Calculated properties

Formula	Space group	System	Theory	Remark	Average volume per atom [Å3/atom]	lab value
VSn2In3Ca3O14	#150	-	PET-OMAD-S+D3(BJ) (machine-learned potential)	-	13.8	-
SnPt2Sr5	#140	-	r2SCAN	-	32.7	-
Zn2Hg3Se5	#8	uniaxially strained by +2% along [100]	Stillinger-Weber (force field)	-	26.1	-
In4KRb3P4H4	#160	-	PET-OMAD-S (machine-learned potential)	-	23.9	-
FeSc2CaO6	#148	-	PBEsol	-	11.6	-
PtCo2GeSi2	Amm2	-	PBEsol	-	13.6	-
ZnCoMn2C	#123	-	LDA	doubtful	10.2	-
HfH4	#15	under 2 GPa	LDA	doubtful	6.0	-
IrTa2	#139	-	PBEsol	-	16.5	-
magnesium ferrite	#74	-	SevenNet-l3i5 (machine-learned potential)	-	11.0	MgFe2O4 (P4122): volume 9.98 Å³/atom (diffraction)
La2C2P4ClF	#6	-	r2SCAN	-	22.0	-
GaPt3Y4	#25	-	PBEsol	-	21.8	-